Within r²SCAN, calcite CaCO3 (remark: without LO-TO splitting) is found to have a highest zone-center phonon of 1444 cm-1. In experiments on CaCO3 (calcite, R-3c), the highest zone-centre phonon is 1440 cm⁻¹ (powder, film, micro-Raman).

Within PET-OMAD-S (machine-learned potential), wurtzite InN ([1-100], [0001] shear strain component = +4.5%) (remark: without LO-TO splitting) is found to have a highest zone-center phonon of 553 cm-1. In experiments on InN (F-43m), the highest zone-centre phonon is 457 cm⁻¹ (film, Raman scattering).

Within GGA-PBEsol, Au2AgZn in C2/m (remark: without LO-TO splitting) is found to have a highest zone-center phonon of 170 cm-1.

AlInGa2N2As2 in Pm (ε_biax = +3% in the (001) plane) was studied in PET-OMat-S (machine-learned potential) (remark: without LO-TO splitting), where its highest zone-center phonon equals 515 cm-1.

Hf3Se4Te2 in P-3m1 was studied in rev-vdW-DF2 (remark: without LO-TO splitting), where its highest zone-center phonon equals 218 cm-1.

RbIn2TlSe4 in P-6m2 (ε_biax = -2% in the (10-10) plane) was studied in GGA-PBEsol (remark: without LO-TO splitting), where its highest zone-center phonon equals 204 cm-1.

Tl2Ga2Se3Te in R3m (ε_biax = +0.8% in the (0001) plane) was studied in rVV10 (remark: without LO-TO splitting), where its highest zone-center phonon equals 256 cm-1.

Within MACE-MPA-0 (machine-learned potential), TaNbWMo in I4/mmm (ε_biax = -0.5% in the (001) plane) (remark: without LO-TO splitting) is found to have a highest zone-center phonon of 232 cm-1.

Within HSE, BaAuGe3 in I4mm (remark: without LO-TO splitting) is found to have a highest zone-center phonon of 204 cm-1.

Within GGA-PBEsol, Heusler ZrPd2In (remark: without LO-TO splitting) is found to have a highest zone-center phonon of 168 cm-1.

Within PET-OMAD-S (machine-learned potential), Ag2CuAl in Pmmm (remark: without LO-TO splitting) is found to have a highest zone-center phonon of 246 cm-1.

Within BEEF-vdW, AgCu5 in P4/mmm (remark: without LO-TO splitting) is found to have a highest zone-center phonon of 220 cm-1.